First-principles data

DFT (r2SCAN) predicts that the (100) surface of rock-salt ScAs in Fm-3m has a H$_2$ adsorption energy ΔE$_{ads}$ in the molecular state from r2SCAN of -0.14 eV.
r2SCAN+rVV10 predicts that Be2C in Fm-3m has an E$_{form}$ of -0.3 eV/atom. In the lab, Be2C (Fm-3m) shows a formation enthalpy of -117.15 kJ/mol (298.15 K).
r2SCAN+U gives triclinic Li$_4$V$_5$O$_{10}$ in P1, triclinic a compression modulus of 113 GPa.
PBE0 gives triclinic AgZn$_7$Hf$_8$F$_{48}$ in P$\bar{1}$, triclinic (remark: the magnetic order is undecided) a largest atom-resolved magnetic moment of 0.70 μ_B and a magnetisation μ$_{0M}$ of 0.01 T.
r2SCAN+rVV10 predicts that tetragonal Ho$_2$ZnSb$_4$ in P$\bar{4}$m2, tetragonal has a crystallographic density D$_x$ of 8.17 g/cm3, a formation energy ΔE$_{cp}$ relative to the most competing phases of 30 meV per atom and a density of states at the Fermi level of 0.30 per eV per atom.
DFT (r2SCAN) gives cubic Sc$_{12}$Co$_6$In(110) surface in Im$\bar{3}$, cubic (remark: on (110), next to Co and Sc) a final-state energy for CH$_4$ dissociation onto adjacent sites (r2SCAN) of -1.03 eV.
hybrid DFT (HSE06) gives monoclinic Rb$_2$CN$_2$ in C2/m, monoclinic a computed minimum direct band gap of 4.17 eV and a bandgap calculated with spin–orbit coupling (SOC) of 4.17 eV.
DD-r2SCANH with spin-orbit coupling predicts that LaCuOTe in P4/nmm has a DD-r²SCANH direct–fundamental gap difference E$_g$,dir − E$_g$ of 0.00 eV.
DFT (r2SCAN) gives Sc5AsSe4 in R-3m an E$_{form}$ of -1.8 eV/atom.
DFT (r2SCAN) predicts that triclinic K$_{24}$Ag$_7$InF$_{48}$ in P$\bar{1}$, triclinic has a modulus of elasticity in shear of 15 GPa and a Young's modulus of elasticity of 40 GPa.
r2SCAN+rVV10 gives Zr2InN in P63/mmc an E$_{form}$ of -1.3 eV/atom.
DFT (r2SCAN) predicts that Ir at infinite dilution in ZrSi2-type HfSi$_2$ has a ΔH$_{sol}$(Ir on Si site) of -0.45 eV, a solution energy of Ir on the Si site at saturation of 1.33 eV and a change in supercell volume on replacing one silicon atom with iridium of 1.5 Å3.
DFT (r2SCAN) predicts that V7Ge in Pm-3 has an E$_{form}$ of -0.2 eV/atom.
hybrid DFT (HSE06) predicts that Ta2Ni3S8 in Pbam has a computed minimum direct band gap of 1.25 eV and a bandgap calculated with spin–orbit coupling (SOC) of 1.09 eV.
hybrid DFT (HSE06) gives tetragonal KAgSe in P4/nmm, tetragonal a mean atomic volume of 26 Å³ per atom. In experiments on it, the volume is 25.84 Å³/atom (diffraction).
DFT (r2SCAN) predicts that orthorhombic Ba$_2$GdCu$_3$O$_7$ has a mean atomic volume of 13 Å³ per atom.
DFT (r2SCAN) predicts that hexagonal TiAuAl(0001) surface in P6$_3$/mmc, hexagonal has a DFT-r2SCAN adsorption energy of atomic fluorine of -2.381 eV.
DFT (r2SCAN) predicts that tetragonal Ti$_2$NiSi$_2$ in P4/mbm, tetragonal has an E$_{form}$ of -0.8 eV/atom.
DFT (r2SCAN) predicts that orthorhombic ThAlGe in Cmcm, orthorhombic has a mean atomic volume of 22 Å³ per atom.
DFT (PBEsol) predicts that cubic MgHfIr$_2$ in Fm$\bar{3}$m, cubic has a crystallographic density D$_x$ of 15.44 g/cm3, a formation energy ΔE$_{cp}$ relative to the most competing phases of -82 meV per atom and a density of states at the Fermi level of 0.07 per eV per atom.
HSEsol predicts that TiSi2O6 in C2/c has a computed band gap of 5.3 eV.
DFT (r2SCAN) predicts that Sc2OsGa in P4/mmm has a crystallographic density D$_x$ of 8.27 g/cm3, a formation energy ΔE$_{cp}$ relative to the most competing phases of -31 meV per atom, a cohesive energy E$_c$ of 5.40 eV/atom and a density of states at the Fermi level of 0.33 per eV per atom.
r2SCAN+rVV10 predicts that Sr4UN4 in C2/m has an interlayer sliding barrier of 1.73 meV/Å² and a barrier height for layer gliding (at the higher-barrier gap where there are two) of 1.73 meV/Å².
DFT (r2SCAN) predicts that V$_2$CAs MAX phase has a computed band gap of 0.0 eV. In the lab, it shows a band gap of 0 eV (MAX phase, a metal, no gap).
DFT (r2SCAN) gives Mn6Co5Al in Cmmm an E$_{form}$ of -0.2 eV/atom.
DFT (r2SCAN) predicts that tetragonal Cd$_4$TeSe$_2$S in I$\bar{4}$2m, tetragonal has a net spin moment of 0.0 Bohr magnetons per atom.
hybrid DFT (HSE06) gives CaAl2Si2-type BaMg$_2$As$_2$ a computed minimum direct band gap of 2.21 eV and a bandgap calculated with spin–orbit coupling (SOC) of 1.57 eV.
DFT (r2SCAN) gives rhombohedral Ba$_3$Lu$_4$O$_9$ in R3, rhombohedral a mean atomic volume of 16 Å³ per atom. When Ba3Lu4O9 (R3) is measured, the volume is 16.24 Å³/atom (diffraction).
r2SCAN, against HSE06's band edges gives a H$_{i}$ center in orthorhombic BaZn$_2$O$_3$ in Cmc2$_1$, orthorhombic a donor level below the CBM of 0.37 eV, a defect acceptor level above the valence band edge of 3.17 eV, an ionisation energy of the defect's deepest level with respect to the closer band edge of 0.37 eV and an E$_f$(H_i⁺) at the VBM referenced to H$_2$(g) of -1.38 eV.
B3LYP predicts that MnIn8Si7O28 in Cm (remark: the magnetic order is undecided) has a net spin moment of 0.1 Bohr magnetons per atom.
DFT (r2SCAN) gives monoclinic Cu$_2$Ga$_2$SeS$_3$ in C2, monoclinic a crystallographic density D$_x$ of 4.74 g/cm3, a formation energy ΔE$_{cp}$ relative to the most competing phases of 5 meV per atom and a cohesive energy E$_c$ of 3.77 eV/atom.
DFT (r2SCAN) predicts that C6N4 in P21/c has a r2SCAN high-frequency relative permittivity of 2.84.